DFT results

- Fe3O4 (space group Imma): r2SCAN+U theoretical Eg^dir 0.58 eV
- Li47N11Te7 (space group P1): HSE06 hybrid DFT theoretical Eg^dir 3.18 eV, theoretical band gap with SOC 3.10 eV
- Cs2Dy4O7 (space group P-31m): r2SCAN meta-GGA (remark: 4f levels left out) theoretical Eg^dir 4.54 eV
- PbGeS3 (space group P21/c): DFT (PBE) theoretical Eg^dir 2.01 eV; vs lab value: band gap = 2.57 eV (monoclinic)
- CoMn2NbO6 (space group R3): r2SCAN meta-GGA theoretical Eg^dir 0.17 eV
- Sr2LaVO6 (space group Cmc21), spin polarization neglected: r2SCAN meta-GGA theoretical Eg^dir 3.00 eV
- MnZr2Cl6 (space group C2/m): r2SCAN+U theoretical Eg^dir 0.77 eV
- Li7N2Cl (space group P-3m1): HSE06 hybrid DFT theoretical Eg^dir 2.71 eV, theoretical density 1.75 g/cm3
- NO2I (space group Pmmn): HSE06 hybrid DFT theoretical Eg^dir 2.57 eV
- NiO2 (space group P63mc): HSE06 hybrid DFT theoretical Eg^dir 2.77 eV
- CaCoFe2O6 (space group C2): r2SCAN meta-GGA theoretical Eg^dir 0.75 eV
- ZnTe (space group C2/c): DFT (PBE) theoretical Eg^dir 0.57 eV; vs lab value: ZnTe (zinc blende, F-43m): band gap = 2.25 eV
- Tl2GeTe2 (space group R-3m): HSE06 hybrid DFT theoretical Eg^dir 0.69 eV
- PbS2 (space group I4/mcm): HSE06 hybrid DFT theoretical Eg^dir 1.37 eV
- Pa2W2O11 (space group Cmm2): HSE06 hybrid DFT theoretical Eg^dir 4.00 eV
- MnZn2As2 (space group Pmmn): HSE06 hybrid DFT theoretical Eg^dir 0.97 eV, theoretical density 5.34 g/cm3
- Cs2AgSb (space group Cmcm): HSE06 hybrid DFT theoretical Eg^dir 1.75 eV
- Tm2O3 (space group R-3c): HSE06 hybrid DFT (remark: 4f levels left out) theoretical Eg^dir 6.32 eV; vs lab value: Tm2O3 (Ia-3): band gap = 5.4 eV (optical edge)
- YAsTe (space group Pnma): r2SCAN meta-GGA theoretical Eg^dir 0.37 eV
- Cs2NiMnCl6 (space group P4/mmm): r2SCAN+U+rVV10 theoretical Eg^dir 2.87 eV
- BeInAsTe (space group Pmn21): HSE06 hybrid DFT theoretical Eg^dir 1.96 eV
- FrTaCl6 (space group C2/c): HSEsol theoretical Eg^dir 4.09 eV, theoretical band gap with SOC 3.98 eV, theoretical density 4.19 g/cm3, signed distance to the hull of all other phases (positive above) -83 meV atom⁻¹
- SrN (space group P-62m): r2SCAN meta-GGA theoretical Eg^dir 0.97 eV
- Mg2SnS4 (space group I-4): r2SCAN meta-GGA theoretical Eg^dir 2.56 eV; vs lab value: Mg2SnS4 (orthorhombic, Pnma): band gap = 2.05 eV (approximate)